With hybrid DFT (HSE06), we obtain for C2InTi4Zn (P-6m2, #187) a cell volume per atom of 14.3 Å³ per atom. Calculations on Se2SnTe2Zn2 (P2, #3) with DFT (r2SCAN) yield a density of 5.429 g cm⁻³, an average nearest-neighbor distance ⟨d_NN⟩ of 2.543 Å, a unit cell dimension a of 5.846 Å, a lattice constant b of 5.840 Å, a cell length c of 5.940 Å and a β (conventional cell) of 92.05 degrees. Calculations on D022 VAl3 (I4/mmm) (+0.5% biaxial strain in the (110) plane) with DFT (r2SCAN) yield a DOS near E_F (about ±0.2 eV) of 0.216 states/eV per atom, a mean magnitude of the group velocity on the Fermi surface of 2.030 10⁵ m/s, a strain energy E_s of 0.777 meV/atom and a mean biaxial stress (tension positive) of 1.696 GPa. With HISS, we obtain for Ag3PS4 (silver tetrathiophosphate) (Pmn2_1, #31) (remark: without LO-TO splitting) a highest Γ-point phonon frequency of 577 cm^-1. Calculations on MgCd7S8 (P3m1) with DFT (r2SCAN) yield a CBM effective mass of 0.18 m0. With DFT-PBEsol, we obtain for Cd4SnSe5 (Imm2) a CBM effective mass of 0.51 m0. With DFT (r2SCAN), we obtain for In3LaSc2 (P4/mmm, #123) (in the unit cell of LaY2In3) a lowest zone-center optical phonon frequency (negative if imaginary) of 56.66 cm^-1. Calculations on GeIrTa (F-43m, #216) ((110) in-plane biaxial strain of +2%, no out-of-plane cell relaxation) with DFT (r2SCAN) yield an ε(0) of 25.4. Calculations on AlTi2 (Cmcm, #63) (in the unit cell of V2Al) with r²SCAN+D3(BJ) yield a net magnetization of 0.47 μB/atom. With DFT (r2SCAN), we obtain for AgRhW2 (Pmm2, #25) (in the unit cell of W2IrRh) a DOS near E_F (about ±0.2 eV) of 0.609 states/eV per atom, a mean magnitude of the group velocity on the Fermi surface of 4.304 10⁵ m/s, an unscreened plasma energy averaged over polarisation directions of 5.033 eV and an orientation-averaged ρλ product of 9.923 10⁻¹⁶ Ω m². As measured, CuCrO2 (R-3m) has an ordered moment of 2.8 μB (single crystal, for Cr, 5 K, neutron diffraction). With DFT (r2SCAN), we obtain for CuCrO2 (Cmcm) a maximum local spin moment of 2.555 Bohr magnetons. Calculations on TaZnAl2 (I4/mmm) with DFT-PBEsol yield a cell volume per atom of 15.5 Å³ per atom.